crystal	symmetry	system	method	result	measured
3C-SiC	F-43m	(110) surface, 15.5 Å film, hydrogen-capped	DFT (PBEsol)	ionization potential 5.04 eV	-
TaC	P63mc	(10-10) surface, 8.8 Å film	DFT (PBEsol)	surface energy 2.19 J/m2	TaC (phase not stated): mean surface energy 1.29 J/m² (1373 K)
K2PdCl4	No. 123	-	optB86b-vdW	calculated widest gap near the Fermi level 1.915 eV; calculated gap between filled and empty levels 1.371 eV	optical gap 1.83 eV (single crystal, 8 K, optical absorption)
GeBiSbSe4	R3m	-	rev-vdW-DF2	volume 26.6 Å³/atom	-